{"compound": "PdSe", "space_group": "#135", "system": "at the r2SCAN geometry", "method": "TASK", "theoretical band gap [eV]": 0.4, "lab value": "PdSe (B34, P42/m): band gap 0.2 eV (polycrystal, thermal gap, n-type)"}
{"compound": "CaSnSiO5", "space_group": "C2/c", "method": "PET-MAD, Reuss's bound at 300 K, on a structure that the potential relaxed and DFT didn't", "bulk modulus K [GPa]": 111}
{"compound": "orthorhombic SrPbO3", "space_group": "Pnma", "system": "on the r2SCAN structure", "method": "HSE06 hybrid DFT", "theoretical band gap [eV]": 1.4, "lab value": "band gap 1.76 eV (optical)"}
{"compound": "LaAu", "space_group": "#62", "method": "vdW-DF3-opt2", "atomic volume [Å^3/atom]": 27}